First-principles data

| crystal | symmetry | method | result | measured |
|---|---|---|---|---|
| Cd1 Li1 O2 Rb1 | #12 | DFT (r2SCAN) | net moment 0.00 μB per atom | - |
| Ca2Ga3Si | Pmm2 | r2SCAN+rVV10 | shear modulus 48 GPa; Young's modulus 114 GPa | - |
| BeAl2SiN4 | Pmn21 | DFT (r2SCAN) | energy of formation -1.49 eV per atom | - |
| Ge2 Pt5 Rb1 (103) surface | #71 | DFT (r2SCAN) | surface energy 0.83 J/m² | - |
| Ag6 Y1 Zn6 | #71 | DFT (r2SCAN) | volume 16.6 Å³ per atom | - |
| 3R-niobium(IV) sulfide | #160 | r2SCAN+rVV10 | energy of formation -1.22 eV per atom | NbS2 (phase not stated): formation enthalpy = -356 kJ/mol (298.15 K) |
| In5Bi2Te | Cm | r2SCAN+rVV10 | elongation of the equilibrium shape 1.03; flatness of the equilibrium shape 1.072; share of the equilibrium shape on its main form of face 17 %; mean surface energy of the equilibrium shape 0.47 J/m²; formation energy of a 5 nm particle 0.024 eV per atom; sphericity of the equilibrium shape 0.95 | - |
| elemental uranium | #63 | DFT (r2SCAN) | volume 19.6 Å³ per atom | volume = 20.58 Å³/atom (diffraction) |
| Pt1 Tl1 | #191 | DFT (r2SCAN) | bulk modulus 113 GPa | - |
| Fe5 Ga1 | #65 | DFT (r2SCAN) | largest atomic moment 2.82 μB; magnetisation 2.11 T; size of the spin polarisation at Fermi level 32 %; lead of parallel spins over the best other order 82 meV per magnetic atom | - |
| potassium cuprate(III) | #63 | hybrid DFT (HSE06) | calculated band gap 3.00 eV | - |
| As1 Cu1 Ge1 Te1 | #31 | DFT (r2SCAN) | shear modulus 30 GPa; Young's modulus 78 GPa | - |
| zirconium triselenide (001) surface | #11 | r2SCAN+rVV10 | ionization potential 5.62 eV | - |
| Cu2HgGeTe2Se2 | C2 | HSE06+D3 | calculated least direct gap 0.58 eV; calculated band gap with spin-orbit coupling 0.45 eV; density 6.82 g/cm³; energy above competing phases 9 meV/atom | - |
| Nb1 O16 Ti7 | #71 | r2SCANh | energy of formation -3.28 eV per atom | - |
| F6 Sn1 Zr1 (010) surface | #13 | r2SCAN+rVV10 | ionization potential 6.45 eV | - |